{"compound": "FeNiTlS2", "space_group": "I-4m2", "system": "(100) face, thickness t = 5.5 Å", "method": "GGA-PBEsol", "remark": "not the ground state", "surface energy [J/m²]": 0.69}
{"compound": "ZnIn2S4", "space_group": "Fd-3m", "system": "Mg substituting for In, 12.5% Mg", "method": "LDA", "lattice constant a [Å]": 10.42, "mean distance from the doped site to its 6 nearest neighbours [Å]": 2.532, "change in volume per atom [%]": -1.143}
{"compound": "ordered Zr0.25Ti0.75NCl", "space_group": "Cmm2", "system": "atomically thin sheet, 1 layer thick", "method": "PBE+D3(BJ)", "remark": "doubtful", "electron affinity [eV]": 5.77}
{"compound": "ordered Cs0.5Rb0.5H", "space_group": "R-3m", "system": "Rb(Cs)× defect, 28-atom simulation cell, with respect to the elemental phases", "method": "r²SCAN", "remark": "doubtful: it includes the strain energy of another functional's geometry", "formation energy [eV]": -0.03}
{"compound": "periclase (MgO)", "system": "(110) face, thickness t = 6.0 Å", "method": "GGA-PBE", "calculated smallest direct gap [eV]": 1.933, "measured": "bulk MgO (rock salt, Fm-3m): band gap = 7.83 eV"}
{"compound": "TiPtSi2", "space_group": "Pmn2_1", "system": "(100) face, thickness t = 8.1 Å", "method": "LDA", "density of states within about 0.2 eV of the Fermi level [states/eV per atom]": 0.490}
{"compound": "ordered W0.75Mo0.25S0.25Se1.75", "space_group": "P3m1", "system": "V(Se)× defect (site 5 of 7), 36-atom simulation cell, with respect to the elemental phases", "method": "LDA", "remark": "doubtful: it includes the strain energy of another functional's geometry", "formation energy [eV]": 3.16}
{"compound": "VNiSi", "space_group": "F-43m", "system": "(110) face, thickness t = 5.8 Å", "method": "WC", "work function [eV]": 4.43}
{"compound": "NbMoO4", "system": "atomically thin sheet", "method": "GGA-PBE", "remark": "doubtful", "density of states within about 0.4 eV of the Fermi level [states/eV per atom]": 0.314}
{"compound": "BaSr2O3", "space_group": "P-3m1", "system": "(10-10) face, thickness t = 12.8 Å", "method": "GGA-PBE", "remark": "doubtful: it includes the strain energy of another functional's geometry", "surface energy [J/m²]": 1.32}
{"compound": "LiCuBr2", "space_group": "Pmn2_1", "system": "Cd(Cu) defect, 25% Cd-doped", "method": "GGA-PBEsol", "lattice constant a [Å]": 4.065, "lattice constant c [Å]": 6.779, "mean distance from the doped site to its 4 nearest neighbours [Å]": 2.859}
{"compound": "TaSi3C4", "space_group": "P3m1", "system": "V(Si)× defect (site 2 of 3), 32 atoms/cell", "method": "GGA-PBEsol", "mean outward shift of the defect site's first shell of neighbours [Å]": 0.172, "largest shift of a host atom [Å]": 0.197}
{"compound": "ordered Ta0.5Nb0.5C", "space_group": "P-6m2", "system": "(11-20) face, thickness t = 3.7 Å", "method": "GGA-PBE", "work function [eV]": 3.97}
{"compound": "TaWMo", "space_group": "Amm2", "system": "(010) face, thickness t = 4.5 Å", "method": "WC", "remark": "doubtful", "density of states within about 0.2 eV of the Fermi level [states/eV per atom]": 1.226}
{"compound": "rhombohedral LaAlO3", "system": "V(La)× defect, 40 atoms/cell", "method": "GGA-PBEsol", "mean outward shift of the defect site's first shell of neighbours [Å]": 0.094, "largest shift of a host atom [Å]": 0.273}
{"compound": "ZnWO4", "space_group": "C2/c", "system": "atomically thin sheet, 2-layer", "method": "rVV10", "mean distance to the nearest neighbour [Å]": 1.868, "height between the outermost atoms [Å]": 10.87, "mean spacing of the layers [Å]": 6.368}
{"compound": "SbNbS4", "space_group": "P2/m", "method": "PBE+D3(BJ)", "lowest optical phonon at the zone centre (negative if imaginary) [cm⁻¹]": -25.19}
{"compound": "B2 CoGa", "system": "(110) face, thickness t = 6.1 Å", "method": "r2SCAN+rVV10", "calculated band gap [eV]": 0.00}
{"compound": "B2 YCu", "system": "(110) face, thickness t = 9.7 Å", "method": "GGA-PBE", "density of states within about 0.2 eV of the Fermi level [states/eV per atom]": 0.855}
{"compound": "BiSbBr6", "space_group": "C2", "system": "sheet, 2 layers", "method": "revPBE+D3(BJ)", "electron affinity [eV]": 4.08}
{"compound": "Li2SrGeS4", "space_group": "I-42m", "system": "Ga(Ge) defect, doped at 1 in 4, biaxially strained by +0.8% in the (001) plane", "method": "PET-OMat-S (machine-learned potential)", "remark": "doubtful: it relaxed to a cell whose proportions differ from the given one's by over 8%", "substitution energy [eV]": 0.44}
{"compound": "BaPbSn2O6", "space_group": "I-42m", "method": "GGA-PBEsol", "calculated band gap [eV]": 1.16}
{"compound": "ordered MoS0.5Se0.5Te", "space_group": "P3m1", "system": "Ta(Mo) defect (next to 3 S and 3 Te), 1/8 substitution", "method": "rev-vdW-DF2", "lattice constant a [Å]": 3.412, "lattice constant c [Å]": 13.13, "mean distance from the doped site to its 6 nearest neighbours [Å]": 2.615, "change in volume per atom [%]": 0.605}
{"compound": "rutile SnO2", "space_group": "P4_2/mnm", "system": "(001) face, thickness t = 6.4 Å", "method": "PBE0@PBE", "calculated smallest direct gap [eV]": 3.216, "measured": "bulk SnO2 (P42/mnm): band gap = 3.54 eV"}
{"compound": "hexagonal GaS", "system": "atomically thin sheet, 1 layer thick", "method": "revPBE+D3(BJ)", "remark": "doubtful: the cell isn't fully relaxed", "ionization potential [eV]": 6.15, "measured": "GaS (P63/mmc): ionisation energy = 6.5 eV"}
{"compound": "Ti3C2Ge", "space_group": "P6_3/mmc", "system": "B(C) defect, 25% B-doped", "method": "LDA", "remark": "doubtful: the average over energy may be far from the value at the Fermi level itself, and can even change the other way", "density of states within about 0.4 eV of the Fermi level [states/eV per atom]": 0.378}
{"compound": "Sb4Se3Te3", "space_group": "C2/m", "method": "r2SCAN+D4", "remark": "doubtful: it includes the strain energy of another functional's geometry", "formation energy [eV per atom]": -0.18}
{"compound": "Ta2O5", "space_group": "Cmmm", "system": "(010) face, thickness t = 19.3 Å", "method": "MACE-MPA-0 (machine-learned potential)", "surface energy [J/m²]": 0.69}
{"compound": "SnPtS4", "space_group": "C2/m", "system": "atomically thin sheet, 2-layer", "method": "LDA", "ionization potential [eV]": 6.17}
{"compound": "LiCuS", "space_group": "P6_3/mmc", "system": "(11-20) face, thickness t = 5.8 Å", "method": "revPBE+D3(BJ)", "remark": "doubtful: it includes the strain energy of another functional's geometry", "surface energy [J/m²]": 1.11}
{"compound": "CsAlO2", "space_group": "Fd-3m", "method": "GGA-PBE", "formation energy [eV per atom]": -2.52}
{"compound": "IrCo2Ni", "space_group": "Pmmm", "system": "(110) surface, 8.4 Å film", "method": "PW91", "remark": "not the ground state", "net magnetic moment [μB per atom]": 1.22}